Computed values

Task: estimate the LC-ωPBE result for AlBP2 (space group Pmn21) (+2.25% uniaxial strain along [100], other dimensions held).
Answer: calculated energy band gap 5.98 eV

Task: estimate the hybrid DFT (HSE06) result for Al$_6$PAs$_5$ (space group C222) (-1.5% (001) biaxial strain).
Answer: calculated energy band gap 1.92 eV

In experiments on AgAlO2 (3-layer polytype, R-3m) at ambient pressure, the band gap is 3.2 eV (powder, diffuse reflectance).
Q: What does DFT (PBEsol) give for delafossite silver aluminum oxide (space group R-3m) (under 12 GPa)?
A: The calculated energy band gap is 1.70 eV.

Q: What does HSE06+D3(BJ) give for V$_2$Se$_5$ (space group P2$_1$/m)?
A: The calculated energy band gap is 0.00 eV.

Q: What does QSGW give for LiGeNO (space group Pmmn)?
A: The calculated energy band gap is 4.43 eV.

Q: What does r2SCAN+rVV10 give for RuIr$_2$Si$_2$ (space group P-3m1)?
A: The calculated energy band gap is 0.00 eV.

Experiment gives AgGaS2 (I-42d) a band gap of 2.7 eV (77 K, photoluminescence excitation).
Task: estimate the hybrid DFT (HSE06) result for AgGaS2 (space group C2/m).
Answer: calculated energy band gap 1.78 eV

Q: What does PBEsol+SOC give for W3Co (space group Pm-3n)?
A: The calculated energy band gap is 0.00 eV.

Task: estimate the DFT (r2SCAN) result for AuInSn (space group F-43m).
Answer: calculated energy band gap 0.00 eV

Task: estimate the DFT (LDA) result for W$_4$Cu (space group I4/m).
Answer: calculated energy band gap 0.00 eV

When MgTe (phase not stated) is measured, the band gap is 3.49 eV.
Task: estimate the hybrid DFT (HSE06) result for NaCl-type magnesium telluride.
Answer: calculated energy band gap 1.03 eV

Task: estimate the hybrid DFT (HSE06) result for ErMnNi$_4$ (space group F-43m).
Answer: calculated energy band gap 0.00 eV